Simulation summary

- C₉H₂₀Br₄ClN (I4̄, No. 82): r2SCAN+rVV10 atomic volume 10.9 A^3/atom; vs measured: volume 11.22 Å³/atom (123 K, diffraction)
- Cs5PuO6 (C2/m): r2SCAN meta-GGA E_above_hull 0.0 meV/atom, cohesive energy of the solid 4.02 eV per atom, density 5.91 g cm⁻³, heat of formation with spin-orbit effects included -2.102 eV per atom
- CaSnS₂ (P2₁/c, No. 14): r2SCAN meta-GGA electron DOS effective mass 0.82 m_e, effective density of states in the conduction band at 300 K 1.8e+19 per cm³, gap to the next-higher conduction band 0.20 eV, m_h 0.22 m_e, hole density-of-states effective mass 0.34 m_e, effective valence band density of states (300 K) 4.9e+18 per cm³
- MoSeS (P6̄m2, No. 187): r2SCAN+rVV10 shifted to the HSE06 gap n_⊥c (λ = 589 nm) 5.15, refractive index along the c axis at 589 nm 3.38